DFT results

AuGaHfO3 in R-3m was studied in DFT-r2SCAN, where its net spin moment equals 0.00 μB per atom.
ScPS4 in P-1 was studied in r2SCAN+rVV10, where its density ρ equals 2.57 g/cm^3, its energy above the convex hull of competing phases equals -49 meV atom⁻¹ and its cohesive energy of the solid equals 4.44 eV per atom.
Ta3Ir3Bi2 in Cm was studied in r2SCAN+rVV10, where its density ρ equals 15.33 g/cm^3, its energy above the convex hull of competing phases equals 49 meV atom⁻¹, its cohesive energy of the solid equals 7.05 eV per atom and its N(E<sub>F</sub>) equals 0.55 per eV per atom.
Sc2 Te5 V1 in C2/c was studied in r2SCAN+rVV10, where its net spin moment equals 0.00 μB per atom.
Fe4CoPd6Pt7 in Pmm2 was studied in r2SCAN with spin-orbit coupling, self-consistent, where its magnetic anisotropy constant K (r²SCAN, self-consistent) equals 6.05 MJ/m³ and its MAE per magnetic atom (r2SCAN, self-consistent) equals 1.953 meV.
Within DFT-r2SCAN, Ga2 Mo4 Ti1 in Pmm2 is found to have a density ρ of 8.94 g/cm^3, an energy above the convex hull of competing phases of 10 meV atom⁻¹, a cohesive energy of the solid of 4.97 eV per atom and a N(E<sub>F</sub>) of 0.42 per eV per atom.
As2 Cd2 Pb1 in P-3m1 was studied in r2SCAN+rVV10, where its net spin moment equals 0.00 μB per atom.
Within DFT-r2SCAN, Ag1 Cs1 I2 in Cmc2<sub>1</sub> is found to have a shear modulus of 5 GPa and a modulus of elasticity in tension of 14 GPa.
Within DFT-r2SCAN, Co1 Zn1 in C222<sub>1</sub> is found to have a shear modulus of 57 GPa and a modulus of elasticity in tension of 151 GPa.
Within DFT-r2SCAN, the (110) surface of Au1 Cs2 Sn1 in I-42m is found to have an ionization potential (IP) of 2.46 eV.
V2Se3 in C2/m was studied in r2SCAN+rVV10 (remark: the magnetic order is undecided), where its net spin moment equals 0.00 μB per atom.
Ca1 Mn1 N3 Ti1 in Pmmn was studied in DFT-r2SCAN, where its largest site-resolved magnetic moment equals 2.95 μ_B and its saturation magnetisation μ_0M_s equals 0.00 T.
Ca2 O6 Pd1 Zr1 in P4/mmm was studied in DFT-r2SCAN, where its formation energy equals -2.34 eV per atom.
Al1 Li1 Mn1 Nb1 in F-43m (double counting: fixed, bands: r2scan, kelvin: 600) was studied in r2SCAN+DMFT at 600 K with a fixed double counting, paramagnetic, where its E<sub>g</sub> (DMFT, paramagnetic) equals 0.0 eV, its largest dynamically screened local magnetic moment along a single axis in the paramagnetic phase (DMFT) equals 0.70 μ_B and its largest instantaneous local magnetic moment along one axis from DMFT equals 2.00 μ_B.
Within r2SCAN+U, As1 Ca3 F5 Mn1 in P6<sub>3</sub>mc is found to have a formation energy of -3.31 eV per atom.
C1 Mn2 Rh2 in P4/mmm was studied in DFT-r2SCAN, where its bulk modulus B equals 190 GPa.
Within r2SCAN+rVV10, Mg1 Se3 Zr1 in C2/m is found to have a volume of 24.2 Å³ per atom.
Within DFT-r2SCAN, the (210) surface of Mn1 Mo1 in Pm-3m is found to have a γ<sub>surf</sub> of 2.35 J m⁻².
Within DFT-r2SCAN, C2 Sr5 Te1 in P2/c (remark: the magnetic order is undecided) is found to have a net spin moment of 0.03 μB per atom.
Experimentally, KNO3 (Pnma) has a volume of 15.96 Å³/atom (298 K, diffraction). KNO<sub>3</sub>-IV was studied in DFT-r2SCAN, where its volume equals 14.0 Å³ per atom.
SrScZrN3 in Pmmn was studied in DFT-r2SCAN, where its density ρ equals 5.47 g/cm^3, its energy above the convex hull of competing phases equals 37 meV atom⁻¹ and its cohesive energy of the solid equals 6.04 eV per atom.
Mg1 Mn3 O4 in P-43m was studied in r2SCAN+U, where its volume equals 12.9 Å³ per atom.
C2 Fe1 Sc1 in P6<sub>3</sub>/mmc was studied in DFT-r2SCAN, where its net spin moment equals 0.61 μB per atom.
Within DFT-r2SCAN, Be3 Ni1 O1 in P-4m2 is found to have a net spin moment of 0.00 μB per atom.